First-principles data

Crystal  Space group  experiment  Theory  Atomic volume [Å3/atom]
LaOBr (lanthanum oxide bromide)  #129  volume 21.31 Å³/atom (diffraction)  r2SCAN  21.8
BaZn(CO₃)₂  #166  -  r2SCAN  12.2